Computed values

- SiC (No. 156): MEAM (force field) cell volume per atom 10.4 A^3/atom [expt.: SiC (R3m): volume 10.36 Å³/atom (diffraction)]
- tantalum niobium oxide (TaNbO₅) (No. 11), +1.5% shear strain between [001] and [010]: DFT (PBEsol) average nearest-neighbor distance ⟨d_NN⟩ 1.887 angstrom, shortest O–X distance (X in the first shell) 1.799 angstrom, maximum first-shell bond length around oxygen 2.193 angstrom